DFT results

the RPA on formation and cohesion (on r2SCAN's orbitals) gives tetragonal MgGa2GeN4 [I-42m, No. 121] a cohesive energy by the RPA of 4.37 eV per atom and a formation energy by the RPA of -0.65 eV per atom. r²SCAN predicts that tetragonal Fe7Ni5 [P4/mmm, No. 123] has a shear modulus of 57 GPa and a Young's modulus of 156 GPa. r²SCAN predicts that C40 TaSi2(11-22) surface [P6422, No. 181] has a surface energy of 2.29 J/m². r2SCAN+rVV10 gives orthorhombic TiP2S6(010) surface [Fdd2, No. 43] a surface energy of 0.37 J/m². r²SCAN gives cubic Na3SbTe3(110) surface [P213, No. 198] a surface energy of 0.24 J/m². r²SCAN gives orthorhombic La2GdO3 [Immm, No. 71] a bulk modulus of 139 GPa. As measured, LiBeAs (P4/nmm) has a volume of 14.57 Å³/atom (diffraction). r²SCAN gives tetragonal LiBeAs [P4/nmm, No. 129] a volume of 14.4 Å³ per atom. HSE06 gives Nd2Ti3O8Cl2 [Pbcn] (remark: 4f levels left out) a calculated band gap of 4.66 eV.